Simulation summary

formula & space group & system & method & bulk modulus [GPa] & lab value \\
\hline
Li2PbNP & P4/mmm, No. 123 & on the lattice of Li2PbNAs & RPBE & 44 & - \\
AlN & Pa-3, No. 205 & - & MACE-MPA-0 (machine-learned potential) & 173 & AlN (wurtzite, P63mc): bulk modulus = 208 GPa (powder, high-pressure XRD) \\